First-principles data

Q: What does r²SCAN give for Pd5In (space group C2/m, monoclinic)?
A: The atomic volume is 15.6 Å^3/atom.

Q: What does r2SCAN+rVV10 give for Tl2MnNpTe4 (space group P2/m, monoclinic)?
A: The atomic volume is 32.4 Å^3/atom.

When Li5FeO4 (Pbca) is measured, the volume is 9.72 Å³/atom (diffraction).
Task: estimate the r2SCAN+U result for defect antifluorite Li5FeO4.
Answer: atomic volume 9.5 Å^3/atom

Q: What does r²SCAN give for Sr2Ge3O8 (space group P2_1/c, monoclinic)?
A: The atomic volume is 15.2 Å^3/atom.

Task: estimate the r2SCAN+rVV10 result for Cs2KAmBr6 (space group Fm-3m, cubic).
Answer: atomic volume 40.7 Å^3/atom

Q: What does r²SCAN give for NbV3Sn2C2 (space group P3m1, trigonal)?
A: The atomic volume is 14.1 Å^3/atom.

Q: What does r2SCAN+rVV10 give for CsPmMgTe3 (space group P2_1/m, monoclinic)?
A: The atomic volume is 39.9 Å^3/atom.

Task: estimate the r2SCAN+U result for Pb2InNpBr8 (space group P2/m, monoclinic).
Answer: atomic volume 38.2 Å^3/atom

Task: estimate the r²SCAN result for Tl2Mn2TiS6 (space group C2/m, monoclinic).
Answer: atomic volume 22.3 Å^3/atom

Task: estimate the r²SCAN result for MgIr2In2 (space group Immm, orthorhombic).
Answer: atomic volume 18.1 Å^3/atom

Task: estimate the r²SCAN result for ordered MgGa0.5Al0.5 (space group C2/m, monoclinic).
Answer: atomic volume 18.7 Å^3/atom

Task: estimate the r²SCAN result for YPt2Ga2 (space group I4/mmm).
Answer: atomic volume 18.6 Å^3/atom